First-principles data

NbWMoS$_{6}$, 2D sheet by PBE → nearest-neighbor distance averaged over all atoms 2.424 Å, thickness excluding van der Waals radii 3.138 Å, a-axis length 3.250 Å, cell parameter along the b axis 16.92 Å, ⟨d⟩ from the Mo site to its 6 NNs 2.422 Å
monoclinic Hf$_{3}$Si$_{3}$As$_{8}$ (C2) by r2SCAN → formation energy -0.33 eV/atom
cubic iridium dioxide (Pa-3), +2% biaxial strain in (111), no Poisson relaxation by PBEsol → strain energy 17.49 meV/atom, mean in-plane stress (negative in compression) 13.79 GPa
ZnSc2S4 (Fd-3m) by HSE06 → computed E$_{g}$ (direct) 1.515 eV; vs experimental value: optical gap 2.1 eV (at 300 K, by optical measurement)
Pb2HfNbO6 (P4/mmm), +2.4% biaxial strain in the (110) plane by PBEsol → a-axis length 4.073 Å, unit cell dimension c 8.353 Å, density 9.379 g/cc, nearest-neighbor distance averaged over all atoms 2.195 Å, minimum distance from Nb to its nearest neighbors 2.036 Å, longest Nb bond length in the first coordination shell 2.054 Å
Ga2Al2N3As (Pm) by PET-OMAD-S (machine-learned potential) → average volume per atom 13.3 Å³ per atom
hexagonal CdSiN$_{2}$ (P-6m2) by PBE+D3(BJ) → formation energy 0.98 eV/atom
orthorhombic ordered Hf$_{0.25}$Zr$_{0.75}$O$_{2}$ (Pmm2), +2.25% shear, axes [100] and [010] by PBE (remark: doubtful) → harmonic average of the effective mass of holes over crystal directions 1.553 m_e
WMoO6 (P4cc), -0.75% biaxial strain in the (001) plane by r2SCAN → strain energy 1.125 meV/atom, mean in-plane stress (negative in compression) -1.444 GPa
orthorhombic LiCaCu$_{4}$ (Cmmm), +1% (100) biaxial strain by MACE-MPA-0 (machine-learned potential) → strain energy 0.735 meV/atom, mean in-plane stress (negative in compression) 0.730 GPa
rhombohedral ordered Si$_{0.5}$Ge$_{0.5}$ (R3m), +0.5% (0001) biaxial strain by PBE → wavenumber of the lowest-lying optical phonon at the Brillouin zone centre (negative if imaginary) 88.26 1/cm
orthorhombic ScInAlN$_{3}$ (Imm2) by PET-OMat-S+D3(BJ) (machine-learned potential) → formation energy -1.01 eV/atom
TaP (I41md) by PBEsol → average volume per atom 15.5 Å³ per atom
hexagonal AlB$_{5}$N$_{6}$ (P-6m2) by HSE06 → computed bandgap 3.99 eV
KFeTe2 (C2/c), +3% biaxial strain in the (010) plane by PBE+U → magnetic moment per atom 0.00 μB/atom
TaNbN2 (P-3m1) by PBEsol (remark: doubtful: it includes the strain energy of another functional's geometry) → formation energy -1.31 eV/atom
monoclinic ordered GeS$_{0.25}$Te$_{0.75}$ (Pm), uniaxially strained by +2% along [001], zero transverse strain by rev-vdW-DF2 → strain energy 2.691 meV/atom, uniaxial stress (+ tensile, − compressive) 1.617 GPa
tetragonal ordered Mg$_{0.5}$Zn$_{0.5}$O (I4$_{1}$/amd), +1% [100] uniaxial strain by PET-OMAD-S (machine-learned potential) → strain energy 0.562 meV/atom, uniaxial stress (+ tensile, − compressive) 1.843 GPa
wurtzite aluminium phosphide, +2% [1-100] uniaxial strain by BLYP → average volume per atom 22.3 Å³ per atom
cubic NbFe$_{3}$ (Fm-3m) by PBE → formation energy -0.07 eV/atom
tetragonal NbZrCrN$_{3}$ (I4mm), -1% (001) biaxial strain by PBE → a-axis length 3.111 Å, unit cell dimension c 13.29 Å, density 7.181 g/cc, nearest-neighbor distance averaged over all atoms 2.091 Å, minimum distance from Zr to its nearest neighbors 2.115 Å, longest Zr bond length in the first coordination shell 2.347 Å
tetragonal Sc$_{2}$O$_{2}$Se (I4/mmm) by MACE-MPA-0 (machine-learned potential) → wavenumber of the lowest-lying optical phonon at the Brillouin zone centre (negative if imaginary) 21.43 1/cm
rhombohedral K$_{4}$ZnP$_{2}$ (R-3m) by PBEsol → a-axis length 5.577 Å, unit cell dimension c 25.92 Å, density 2.025 g/cc, nearest-neighbor distance averaged over all atoms 2.809 Å, minimum distance from K to its nearest neighbors 3.207 Å, longest K bond length in the first coordination shell 3.880 Å; vs experimental value: a = 5.664, c = 26.101 Å (diffraction)
hexagonal Hf$_{3}$Si$_{3}$N$_{8}$ (P-6) by r2SCAN → harmonic average of the effective mass of holes over crystal directions 2.233 m_e
tetragonal TaSbO$_{5}$ (I4mm) by PBEsol → m$_{e}$* 0.92 m_e
monoclinic SnGeSSe (Pm) by LAK (remark: doubtful: it includes the strain energy of another functional's geometry) → formation energy -0.28 eV/atom
orthorhombic BaSi$_{6}$ (Cmcm) by LDA → electronic DOS in a window of about ±0.4 eV centered on the Fermi energy 0.306 states/eV per atom
hexagonal MoVS$_{4}$ (P-6m2), +2% [1-100] uniaxial strain by PBEsol → magnetic moment per atom 0.09 μB/atom
Li8S3O (Pm-3m) by PBE → m$_{e}$* 0.47 m_e
AgGaSiO4 (I212121), at 3 GPa by r2SCAN → m$_{e}$* 0.38 m_e
cubic Ge$_{3}$C$_{5}$ (P-43m), lattice fixed to that of Si$_{3}$C$_{5}$ by PET-OMAD-S (machine-learned potential) (remark: without LO-TO splitting) → highest-frequency Γ mode without LO–TO splitting 938 1/cm
LaYO3 (P3m1) by HSE06@PBE → computed bandgap 5.86 eV